Computed values

* AlSbSiS in P3m1, on the lattice of AlAsSiS: rev-vdW-DF2 calculated VBM–CBM gap 0.00 eV
* strontium aluminum niobate in #123, P4/mmm order with 33% unlike pairs: r2SCANh calculated VBM–CBM gap 1.72 eV
* Sn2SeTe, sheet: DFT-PBEsol calculated direct band gap 0.548 eV
* LaGaH6 in #166: optB86b-vdW volume per atom 9.3 Å³ per atom
* BaCaMn4As4 in Pm, +1% biaxial strain in the (001) plane: DFT-r2SCAN density of states within about 0.2 eV of the Fermi energy 0.473 states/eV per atom, largest on-site spin moment 3.771 Bohr magnetons
* Co5RuAl6 in Cmmm, on the lattice of Rh5RuAl6: DFT-r2SCAN Debye temperature derived from elastic moduli 567.7 K
* La2Sc2In2O in #139: DFT-PBEsol volume per atom 23.8 Å³ per atom
* Rb2ScSbTe4 in #10: TASK calculated direct band gap 1.801 eV
* scandium niobate in #115: G0W0+BSE Eb (lowest direct exciton) 0.426 eV, lowest optically allowed excitonic transition energy 2.959 eV, refractive index at λ = 589 nm from the Bethe–Salpeter equation 2.684
* galena (PbS) in Fm-3m, +0.5% biaxial strain in the (110) plane: DFT-r2SCAN mass density 7.405 g/cm3, average nearest-neighbour interatomic distance 2.989 Å, min. S–1NN distance 2.989 Å, distance from S to its farthest first-shell neighbor 3.002 Å, out-of-plane strain ε⊥ for the (110) orientation -0.376 %; vs experiment: unstrained PbS (Fm-3m): density = 7.597 g/cm³
* Ba3FeSn2O9 in #164: PBEsol+SOC calculated VBM–CBM gap 0.00 eV
* Cu3NbSeTe3 in #160: DFT-r2SCAN effective mass of electrons 0.98 mₑ
* AgNi8In3 in #160: PET-OMAD-S (machine-learned potential) volume per atom 13.1 Å³ per atom
* plutonium triiodide, free-standing 2D crystal: PBEsol+SOC largest on-site spin moment 4.758 Bohr magnetons, maximum absolute local orbital moment 3.145 Bohr magnetons
* C6Al2Cl10N2S4 in #2: HSE06+D3(BJ) (remark: doubtful: it includes the strain energy of another functional's geometry) formation energy from the elements -0.59 eV atom⁻¹
* Y4Co4InGa in #5, no spin: DFT-r2SCAN lattice parameter along the a axis 9.467 Å, unit cell dimension b 5.391 Å, unit-cell edge length c 7.684 Å, mass density 6.792 g/cm3, average nearest-neighbour interatomic distance 2.544 Å
* Zr2P2Te in #71: PET-OMat-S (machine-learned potential) (remark: without LO-TO splitting) highest Γ-point phonon frequency 336 cm^-1
* Hg2Be4S3Se3 in #156: DFT-PBEsol calculated VBM–CBM gap 0.98 eV
* Ga5N2PAs2 in #160: PET-MAD-S 1.6 (machine-learned potential) elastic stiffness constant C44 48.87 GPa, polycrystalline Poisson's ratio ν (Hill average) 0.270, Vickers hardness HV from an empirical formula 7.785 GPa, speed of sound (longitudinal, polycrystalline) 5.544 km/s, transverse sound velocity vt of the polycrystalline aggregate 3.112 km/s, Debye temperature derived from elastic moduli 398.0 K
* Co4FeVS8 in R3m: DFT-HSE06 calculated VBM–CBM gap 0.00 eV
* NiAgGa4 in #123: DFT-HSE06 calculated VBM–CBM gap 0.00 eV
* HfNi2Zn in #123: r2SCAN+rVV10 density of states within about 0.2 eV of the Fermi energy 0.591 states/eV per atom, average Fermi velocity 4.391 10⁵ m/s
* Rh2AgGe in #123, P4/mmm order with 33% unlike pairs: HISS+SOC density of states within about 0.4 eV of the Fermi energy 0.295 states/eV per atom
* C18H12N4 in #2, at 1.5 GPa: r2SCAN+rVV10 volume per atom 9.5 Å³ per atom; vs experiment: C18H12N4 (P-1) at ambient pressure: volume = 11.19 Å³/atom (295 K, diffraction)
* Ge2PtSe2Te2 in #12: vdW-DF-cx calculated VBM–CBM gap 0.00 eV
* Cs2AuBi in #63, +1.5% biaxial strain in the (100) plane: DFT-HSE06 volume per atom 46.4 Å³ per atom
* TeO2 in C2/c, +4.5% shear strain between [100] and [010]: HSE06+D3 (remark: doubtful: the k-points may have missed a band edge, or a crossing of bands) calculated direct band gap 4.784 eV; vs experiment: unstrained TeO2 (alpha-TeO2 (paratellurite), P41212): smallest direct gap = 3.79 eV (powder, diffuse reflectance spectroscopy)
* HfCr3C2N2 in #166: HISS (remark: not the ground state) calculated VBM–CBM gap 0.00 eV
* GaInAl2N4 in #12, -1.5% uniaxial strain along [001]: DFT-PBEsol calculated VBM–CBM gap 2.03 eV
* BaMoS4 in #88: DFT-PBEsol reciprocal of the direction-averaged inverse hole effective mass 1.077 mₑ
* PdNi3B2 in Fmm2, +2% uniaxial strain along [100]: BEEF-vdW density of states within about 0.2 eV of the Fermi energy 0.574 states/eV per atom, energy relative to the unstrained structure 2.485 meV atom⁻¹, axial stress under uniaxial loading (tensile positive) 4.251 GPa
* Co3Pd8 in #12: SevenNet-l3i5 (machine-learned potential) volume per atom 14.3 Å³ per atom